Comparing methods with experiment: lattice constant a

half-Heusler ZrIrSb
- calculated, r2SCAN: 6.331 Å
- measured: 6.292 Å (polycrystal, 295 K, X-ray diffraction)

LuCo3 (R-3m)
- calculated, r2SCAN: 4.978 Å
- calculated, HSE06+D3: 5.06 Å
- calculated, revPBE: 4.974 Å
- measured: 4.955 Å (PuNi3 type, X-ray diffraction)

PdMn (P4/mmm)
- calculated, PBEsol: 2.773 Å
- measured: 2.877 Å (diffraction)

MgBe2N2 (P-3m1)
- calculated, LDA: 2.913 Å
- calculated, r2SCAN: 2.939 Å
- calculated, PBEsol: 2.94 Å
- measured: 2.955 Å (diffraction)